Simulation summary

| Crystal | Symmetry | Case | measured | Method | Remark | Result |
|---|---|---|---|---|---|---|
| CdGa2Se4 (cadmium selenogallate) | C2, #5 | - | CdGa2Se4 (I-4): volume = 25.28 Å³/atom (diffraction) | DFT (PBEsol) | - | volume per atom 25.3 Å³ per atom |
| Pd | Fm-3m | - | volume = 14.71 Å³/atom (diffraction) | DFT (PBEsol) | - | volume per atom 14.5 Å³ per atom |
| Mo6C5(110) surface | C2/m, #12 | film thickness 13.2 Å | - | r2SCAN meta-GGA | - | mean nearest-neighbor separation 2.044 Å; slab thickness between the outermost nuclei 11.77 Å; shortest interatomic contact 1.933 Å |
| NbSSe | - | P substituting for Se in a sheet, 14.3% P | - | DFT (PBEsol) | doubtful | workfunction 5.88 eV |
| Pb3Hf3N8 | Imm2, #44 | O-for-N substitution (site 4 of 4), 1 in every 16 substituted | - | r2SCAN meta-GGA | doubtful: it includes the strain energy of another functional's geometry | substitution energy E_sub -3.33 eV |
| AlB2N2P(100) surface | Imm2, #44 | film thickness 4.0 Å | - | r2SCAN meta-GGA | - | electronic DOS in a window of about ±0.2 eV centered on the Fermi energy 0.214 states/eV per atom |
| InTe (indium(II) telluride) | I4/mcm, #140 | Br-for-Te substitution, doped at 1 in 16, biaxially strained by +1% in the (001) plane | - | DFT (PBE) | doubtful: it includes the strain energy of another functional's geometry | substitution energy E_sub -0.18 eV |
| FeB-type titanium monosilicide(100) surface | - | film thickness 12.9 Å | - | DFT (PBE) | - | electronic DOS in a window of about ±0.2 eV centered on the Fermi energy 0.534 states/eV per atom |
| Pt3ZnO6 | Cmmm, #65 | neutral Pt vacancy (4-fold site), 30-atom simulation cell | - | r2SCAN meta-GGA | - | theoretical largest gap near E_F 1.011 eV; theoretical energy of the lowest unoccupied state relative to the highest occupied state 0.000 eV |
| CoCuSn2 | P-3m1, #164 | neutral Cu antisite on the Co site, 36-atom simulation cell | - | r2SCAN meta-GGA | - | electronic DOS in a window of about ±0.4 eV centered on the Fermi energy 0.551 states/eV per atom |
| rock-salt ZrN | Fm-3m | C substituting for N, 6.25% C | - | DFT (PBEsol) | - | electronic DOS in a window of about ±0.4 eV centered on the Fermi energy 0.311 states/eV per atom |
| ZrNbC2 | R-3m, #166 | neutral Nb vacancy, 28-atom simulation cell | - | DFT (PBEsol) | - | electronic DOS in a window of about ±0.4 eV centered on the Fermi energy 0.280 states/eV per atom |